Calculated properties

At the BLYP level, rhombohedral KIrSe2 in R3m, No. 160 shows a ΔHf of -0.65 eV/atom.

At the HSE06 level, trigonal Mg5ZnS2Te4 in P3m1, No. 156 (+2.4% biaxial strain in the (0001) plane, other dimensions held) shows a min. optical phonon freq. at Γ (imag. as negative) of 26.35 cm⁻¹.

At the rSCAN level, cubic NiGe2 in Fm-3m, No. 225 (on the lattice of NiSi2) shows an average DOS within approximately ±0.2 eV of the Fermi level of 0.286 states/eV per atom, a Fermi-surface average of vF of 8.460 10⁵ m/s and a largest local spin magnetic moment μ_spin of 0.000 μB.

At the r²SCAN level, hexagonal Co6SiGe2 in P-62m, No. 189 (remark: doubtful; without LO-TO splitting) shows a top zone-centre optical mode of 378 cm⁻¹.

At the LDA level, ZrCoBi in F-43m (+1% uniaxial strain along [110]) shows a volume per atom of 19.0 Å³ per atom.

According to r²SCAN, NaCl-type CrC (+1.6% biaxial strain in the (110) plane, other dimensions held) has a min. optical phonon freq. at Γ (imag. as negative) of 376.4 cm⁻¹.

At the HSE06 level, trigonal BaAlZn2Ga2 in P-3m1, No. 164 (on the lattice of BaMgZn2Ga2) shows a calculated energy gap of 0.00 eV.

According to PBEsol, tetragonal Mo8SiGe3 in P422, No. 89 has a min. optical phonon freq. at Γ (imag. as negative) of 103.3 cm⁻¹.

According to LDA, rhombohedral In3AlN4 in R3m, No. 160 (remark: doubtful: it includes the strain energy of another functional's geometry) has a ΔHf of -0.49 eV/atom.

According to HSE06+D3, trigonal ZrMoWO8 in P3m1, No. 156 has a crystallographic density Dx of 4.522 g/cm^3, a mean nearest-neighbor separation of 1.782 Å, a unit-cell parameter a of 5.874 Å, a mean nearest-neighbour (NN) distance of molybdenum for a coordination number of 4 of 1.755 Å and a mean nearest-neighbour (NN) distance of tungsten for a coordination number of 4 of 1.775 Å.

At the PBEsol level, Heusler AuAgZn2 shows a volume per atom of 15.2 Å³ per atom. In experiments on AuAgZn2 (Fm-3m), the volume is 15.60 Å³/atom (diffraction).

At the PBEsol level, Rb2NaAuO in P4/mmm shows an elastic modulus C33 of 54.39 GPa, an elastic modulus C44 of 11.35 GPa, a Poisson's ratio (Voigt–Reuss–Hill average) of 0.254, a speed of sound (longitudinal, polycrystalline) of 2.825 km s⁻¹, a polycrystalline transverse sound velocity of 1.622 km s⁻¹ and a ΘD (elastic) of 176.8 K.

At the vdW-DF-cx level, rhombohedral ZnCN2 in R-3m, No. 166 (-0.8% biaxial strain in the (11-20) plane) shows a calculated energy gap of 2.03 eV. Measurements on unstrained ZnCN2 (I-42d) find a band gap of 4.32 eV (indirect gap).

According to LDA (VWN), cubic FeMn in Pm-3m, No. 221 has an average DOS within approximately ±0.2 eV of the Fermi level of 1.262 states/eV per atom, a Fermi-surface average of vF of 2.954 10⁵ m/s, a spin polarisation of the electronic states near the Fermi level of 47.05 % and a largest local spin magnetic moment μ_spin of 1.818 μB.

At the HSE06+D3(BJ) level, orthorhombic CuS in Pmmn, No. 59 (remark: without LO-TO splitting) shows a top zone-centre optical mode of 324 cm⁻¹. Experiment gives CuS (P63/mmc) a highest zone-centre phonon of 475 cm⁻¹ (film, Raman spectroscopy).

At the AM05 level, hexagonal WMo4C5 in P-6m2, No. 187 (remark: doubtful: it includes the strain energy of another functional's geometry) shows a ΔHf of -0.25 eV/atom.